{"formula": "francium potassium bromide FrK3Br4", "sg": "Cmmm", "xc": "HISS+SOC", "average volume per atom [Å3/atom]": 40.3}
{"formula": "InAlSb2", "sg": "Pmmn", "xc": "GGA-PBEsol", "average volume per atom [Å3/atom]": 24.6}
{"formula": "tungsten aluminum gallium carbide W6Al2GaC3", "sg": "Cm", "xc": "SevenNet-0 (machine-learned potential)", "average volume per atom [Å3/atom]": 13.4}
{"formula": "Ir-Cu-Pt compound Ir2CuPt", "sg": "Fm-3m", "xc": "r2SCAN+D3(BJ)", "average volume per atom [Å3/atom]": 13.9}
{"formula": "Er-Au compound ErAu5", "sg": "F-43m", "xc": "r²SCAN", "average volume per atom [Å3/atom]": 19.5}
{"formula": "Y-Ag-Cu compound YAgCu", "sg": "I4mm", "xc": "optB88-vdW", "average volume per atom [Å3/atom]": 19.4}
{"formula": "In2Ga3As2Sb3", "sg": "R3m", "case": "-0.5% biaxial strain in the (10-10) plane", "xc": "r2SCAN0", "average volume per atom [Å3/atom]": 28.0}
{"formula": "ScAgZnAl", "sg": "F-43m", "case": "+3% biaxial strain in the (001) plane", "xc": "MACE-MPA-0 (machine-learned potential)", "average volume per atom [Å3/atom]": 17.5}
{"formula": "ordered Cd0.5Hg0.25Zn0.25Te0.75S0.25", "sg": "Pmm2", "xc": "HSE", "average volume per atom [Å3/atom]": 30.9}
{"formula": "cobalt zinc germanide Co2Zn2Ge", "sg": "P-3m1", "xc": "GGA-PBEsol", "average volume per atom [Å3/atom]": 13.1}
{"formula": "ordered Mg0.25Cd0.25Hg0.5Te", "sg": "P-42m", "xc": "DFT-LDA", "average volume per atom [Å3/atom]": 33.2}
{"formula": "ordered Sr0.5Ca0.5S", "sg": "P4/mmm", "case": "(001) biaxial strain, ε = +3%", "xc": "PET-MAD-S 1.6 (machine-learned potential)", "average volume per atom [Å3/atom]": 26.8}
{"formula": "cesium magnesium lead selenide Cs2MgPbSe4", "sg": "I-42m", "xc": "HSE", "average volume per atom [Å3/atom]": 34.5}
{"formula": "Sc-Hf-Ir compound ScHfIr2", "sg": "Cmmm", "xc": "GGA-PBEsol", "average volume per atom [Å3/atom]": 16.7}
{"formula": "Y2AlSi2", "sg": "Immm", "case": "-0.5% biaxial strain in the (001) plane", "expt.": "unstrained Y2AlSi2 (Immm): volume = 20.17 Å³/atom (diffraction)", "xc": "r²SCAN", "average volume per atom [Å3/atom]": 20.2}
{"formula": "β1-PdZn", "expt.": "volume = 14.06 Å³/atom (diffraction)", "xc": "GGA-PBEsol", "average volume per atom [Å3/atom]": 13.7}
{"formula": "HfGeO4", "sg": "Cmmm", "case": "at 5 GPa", "expt.": "HfGeO4 (I41/a) at ambient pressure: volume = 10.34 Å³/atom (diffraction)", "xc": "GGA-PBEsol", "average volume per atom [Å3/atom]": 10.8}
{"formula": "manganese silver fluoride MnAgF6", "sg": "R-3", "xc": "MACE-MPA-0 (machine-learned potential)", "average volume per atom [Å3/atom]": 14.4}
{"formula": "shandite-type Ni3In2Se2", "case": "(11-20) biaxial strain, ε = -0.75%", "xc": "HSE", "average volume per atom [Å3/atom]": 17.1}
{"formula": "Ga5 N4 P1", "sg": "R3m", "xc": "rMS-RPBEl", "average volume per atom [Å3/atom]": 13.2}
{"formula": "NaBiHf2O6", "sg": "Imm2", "xc": "vdW-DF3-opt1", "average volume per atom [Å3/atom]": 13.1}
{"formula": "PbZn3S4", "sg": "P-43m", "xc": "HISS+SOC", "average volume per atom [Å3/atom]": 23.0}
{"formula": "zinc silicon diarsenide", "sg": "R3m", "case": "(11-20) biaxial strain, ε = -1%", "xc": "SG4", "average volume per atom [Å3/atom]": 21.3}
{"formula": "nickel palladium silicide Ni3PdSi8", "sg": "Pm-3m", "xc": "r²SCAN", "average volume per atom [Å3/atom]": 13.8}
{"formula": "NiPtAl4", "sg": "P4/mmm", "xc": "r²SCAN", "average volume per atom [Å3/atom]": 16.1}
{"formula": "BrF5", "sg": "Cmc21", "case": "at 3 GPa", "xc": "r2SCAN+D3(BJ)", "average volume per atom [Å3/atom]": 12.9}
{"formula": "NbNi3", "sg": "Pm-3m", "expt.": "NbNi3 (Pmmn): volume = 12.44 Å³/atom (diffraction)", "xc": "PET-OMat-S (machine-learned potential)", "average volume per atom [Å3/atom]": 12.5}
{"formula": "Ag1 Au1 Ca2 Te6 Y2", "sg": "Amm2", "xc": "PET-MAD-S 1.6 (machine-learned potential)", "average volume per atom [Å3/atom]": 29.5}
{"formula": "ordered CdS0.8Se0.2", "sg": "Cm", "xc": "GGA-PBEsol", "average volume per atom [Å3/atom]": 25.3}
{"formula": "ordered Mg0.5Cd0.25Zn0.25Se", "sg": "Pmm2", "xc": "r2SCAN0", "average volume per atom [Å3/atom]": 25.7}
{"formula": "rubidium calcium magnesium fluoride Rb2CaMgF6", "sg": "Fm-3m", "xc": "HSE", "average volume per atom [Å3/atom]": 15.5}
{"formula": "Ti-V-Ru compound Ti2V2Ru", "sg": "R-3m", "xc": "r²SCAN", "average volume per atom [Å3/atom]": 14.4}